Simulation summary

DFT (PBE) gives the (111) face of Ni (8.1-Å-thick slab) a surface energy per unit area of 1.91 J/m^2. Measurements on Ni (Fm-3m) find a mean surface energy of 1.82 J/m².
DFT (PBEsol) gives a neutral Hf monovacancy in orthorhombic Zr2HfSiO8 (Cmmm, orthorhombic) (48-atom host supercell, chemical potentials taken from the elemental phases) (remark: doubtful: it includes the strain energy of another functional's geometry) an E_f of 14.95 eV.
DFT (PBE) predicts that hexagonal La2O3 (P-3m1) has a volume per atom of 16.6 Å³/atom. As measured, La2O3 (Ia-3) has a volume of 18.62 Å³/atom (diffraction).
DFT (PBEsol) gives Hf substituting for La in LiLaSnP2 (Pmmm) (16.7% Hf) an a-axis lattice constant of 3.932 Å, a b lattice parameter of 3.993 Å, a length of lattice vector c of 6.387 Å, a doped-site bond distance d_avg, averaged over the 8 nearest neighbours of 2.871 Å and a change in average atomic volume of -2.003 %.
DFT (PBEsol) predicts that orthorhombic ordered Hf0.5Ti0.5O2 (Pmc21, orthorhombic) has a bulk modulus K of 46 GPa. In experiments on Hf0.5Ti0.5O2 (columbite-type (alpha-PbO2), disordered cations, Pbcn), the bulk modulus is 147 GPa (ceramic, 300 K, high-pressure x-ray diffraction).
DFT (PBEsol) predicts that the (100) surface of matlockite-type BaFI (P4/nmm) (9.2 Å film) has an E_vac − E_VBM of 5.22 eV.
HSE06@PBE gives zinc-blende GaN (F-43m, cubic) a computed largest spacing between adjacent energy levels near the Fermi level of 3.037 eV and a computed energy gap between occupied and unoccupied states of 3.037 eV. Experiment gives GaN (F-43m) a band gap of 3.23 eV (zincblende, 298 K).
PET-OMAD-S (machine-learned potential) gives rhombohedral indium gallium sulfide (InGaS3) (R3c, rhombohedral) an enthalpy of formation of -0.55 eV atom⁻¹.
r2SCAN meta-GGA gives Sn-site As (next to 4 Sn) in orthorhombic tin silicide (Sn2Si) (Imma, orthorhombic) (1 out of 20) a mean density of states in a window of roughly ±0.4 eV centred on E_F of 0.133 states/eV per atom.
r2SCAN meta-GGA predicts that the (001) surface of C11b NbSi2 (I4/mmm) (8.2 Å film) has a mean density of states in a window of roughly ±0.2 eV centred on E_F of 0.341 states/eV per atom.
r2SCAN meta-GGA gives Ge-site Sb in rhombohedral ordered Si0.875Ge0.125 (R3, rhombohedral) (1 out of 4) an a-axis lattice constant of 9.504 Å, a length of lattice vector c of 5.784 Å, a doped-site bond distance d_avg, averaged over the 4 nearest neighbours of 2.608 Å and a change in average atomic volume of 1.357 %.
DFT (PBE) gives Ga3Al2As3Sb2 (I-4m2) a lowest q = 0 optical phonon frequency ν_opt (minus sign if imaginary) of 50.82 1/cm.
HSE06 hybrid DFT predicts that a sheet of SnSb2Te4 (R-3m) (2 layers) has a computed band-gap energy of 0.65 eV.
HSE06@PBE gives the (100) face of tetragonal magnesium tantalum niobium oxide (MgTaNbO6) (P-421m, tetragonal) (9.5-Å-thick slab) an electron affinity of 4.35 eV.
DFT (PBEsol) gives Mg-site Sb in hexagonal potassium magnesium arsenide (KMgAs) (P63mc, hexagonal) (1 out of 8) an energy of substitution of 0.98 eV.
DFT (PBEsol) predicts that a neutral Si monovacancy in orthorhombic ordered TiSi0.5Ge0.5 (Pmmm, orthorhombic) (32-atom simulation cell) has a mean density of states in a window of roughly ±0.4 eV centred on E_F of 0.736 states/eV per atom.
AM05 gives the (10-10) face of hexagonal hafnium nitride (HfN) (P63/mmc, hexagonal) (10.9-Å-thick slab) a work function Φ of 3.07 eV. Experimentally, HfN (Fm-3m) has a work function of 3.7 eV.
DFT-LDA predicts that the (010) face of orthorhombic ordered Zr0.5Ti0.5Si (Pmc21, orthorhombic) (15.4-Å-thick slab) has a work function Φ of 3.62 eV.
DFT (PBEsol) predicts that a neutral Co-on-Nb antisite in cubic intermetallic TiNbCo4 (F-43m, cubic) (24-atom host supercell, chemical potentials taken from the elemental phases) has an E_f of 1.08 eV.
DFT (PBE) gives the (11-20) face of hexagonal strontium platinum arsenide (SrPtAs) (P63/mmc, hexagonal) (8.6-Å-thick slab) a surface energy per unit area of 0.85 J/m^2.
DFT (PBEsol) predicts that the (001) face of monoclinic intermetallic PdNi5Al6 (C2/m, monoclinic) (6.1-Å-thick slab) has a mean nearest-neighbor separation of 2.457 Å, a geometric slab thickness excluding atomic radii of 4.349 Å and a shortest interatomic distance d_min of 2.410 Å.
r2SCAN meta-GGA predicts that the (010) face of monoclinic ordered GeS0.2Te0.8 (Cm, monoclinic) (4.1-Å-thick slab) (remark: doubtful: it includes the strain energy of another functional's geometry) has a surface energy per unit area of 0.16 J/m^2.
DFT (PBEsol) gives orthorhombic scandium vanadium nickel nitride (ScVNi3N5) (Amm2, orthorhombic) a mean density of states in a window of roughly ±0.4 eV centred on E_F of 0.672 states/eV per atom and an energy of mixing ΔE_mix (reference states: ScV4N5 and ScNi4N5, both in space group P4/mmm) of -72.01 meV per atom.
B3LYP gives trigonal ordered Hf0.5Zr0.5SSe (P3m1, trigonal) ((0001) biaxial strain, ε_∥ = +2.4%) a computed largest spacing between adjacent energy levels near the Fermi level of 1.700 eV and a computed energy gap between occupied and unoccupied states of 1.700 eV.
r2SCAN meta-GGA predicts that the (100) face of monoclinic HfNbNO3 (P21, monoclinic) (9.9-Å-thick slab) has a computed band-gap energy of 2.92 eV.
DFT-LDA gives monoclinic intermetallic RhCo (C2/m, monoclinic) a total magnetic moment per atom of 0.96 Bohr magnetons per atom.
r2SCAN+D4 gives a 2D form of tetradymite-type Sb2SeTe2 (R-3m, rhombohedral) (2 monolayers) an electron affinity of 4.25 eV.
DFT-LDA predicts that the (0001) face of hexagonal tantalum silicide (TaSi) (P63/mmc, hexagonal) (4.9-Å-thick slab) (remark: doubtful) has a mean density of states in a window of roughly ±0.2 eV centred on E_F of 1.005 states/eV per atom.
MACE-MPA-0 (machine-learned potential) predicts that N-site O (site 2 of 3) in monoclinic ordered Hf0.2Zr0.8N (C2/m, monoclinic) (1 out of 15) has an energy of substitution of -1.54 eV.
DFT-LDA gives the (110) face of zinc-blende Si0.5Ge0.5 (9.8 Å layer with hydrogen surface passivation) an electron affinity of 3.64 eV.
DFT (PBE) gives orthorhombic ZnGeO3 (Ibam, orthorhombic) an enthalpy of formation of -1.54 eV atom⁻¹.
r2SCAN+D3(BJ) gives a 2D form of monoclinic ZnGeCl6 (C2, monoclinic) (1-layer-thick film) a mean nearest-neighbor separation of 2.325 Å, a thickness between the outermost atoms of 2.693 Å and an a-axis lattice constant of 6.059 Å.